{"compound": "Ti2GeO6", "space_group": "C222", "system": "+2.4% uniaxial strain along [100]", "method": "CHGNet 0.3.0 (machine-learned potential)", "volume [Å³/atom]": 19.3}
{"compound": "rhombohedral Li2TaNbO6", "space_group": "R-3", "system": "-0.5% strain applied along the [11-20] axis", "method": "MACE-MPA-0 (machine-learned potential)", "volume [Å³/atom]": 11.0}
{"compound": "tetragonal LuYAl2O6", "space_group": "P4/mmm", "method": "MACE-MPA-0 (machine-learned potential)", "volume [Å³/atom]": 10.0}
{"compound": "monoclinic CsFeGe3O8", "space_group": "C2", "method": "PBE+U", "volume [Å³/atom]": 18.0}
{"compound": "akimotoite (magnesium metasilicate)", "space_group": "R-3", "system": "(0001) biaxial strain, ε = +3%", "method": "BLYP", "volume [Å³/atom]": 9.7, "lab value": "unstrained MgSiO3 (R-3): volume = 8.75 Å³/atom (diffraction)"}
{"compound": "orthorhombic PtNiGe2", "space_group": "Pmc2_1", "system": "+1% strain applied along the [001] axis", "method": "DFT-PBE", "volume [Å³/atom]": 15.3}
{"compound": "tetragonal KBiHf2Se6", "space_group": "P4/mmm", "method": "DFT-PBE", "volume [Å³/atom]": 28.4}
{"compound": "trigonal PtNiAl3", "space_group": "P3m1", "system": "12 GPa", "method": "DFT-PBEsol", "volume [Å³/atom]": 13.8}
{"compound": "orthorhombic CdZn2Te3", "space_group": "C222_1", "system": "(100) biaxial strain, ε = +0.75%", "method": "bond-order (force field)", "volume [Å³/atom]": 29.7}
{"compound": "monoclinic In4Sb3Bi", "space_group": "Cm", "method": "PET-OMat-S (machine-learned potential)", "volume [Å³/atom]": 37.4}
{"compound": "trigonal CdGe2SiTe5", "space_group": "P3m1", "method": "rev-vdW-DF2", "volume [Å³/atom]": 27.1}
{"compound": "hexagonal AgLi2CuS2", "space_group": "P-6m2", "method": "PET-OMAD-S (machine-learned potential)", "volume [Å³/atom]": 15.6}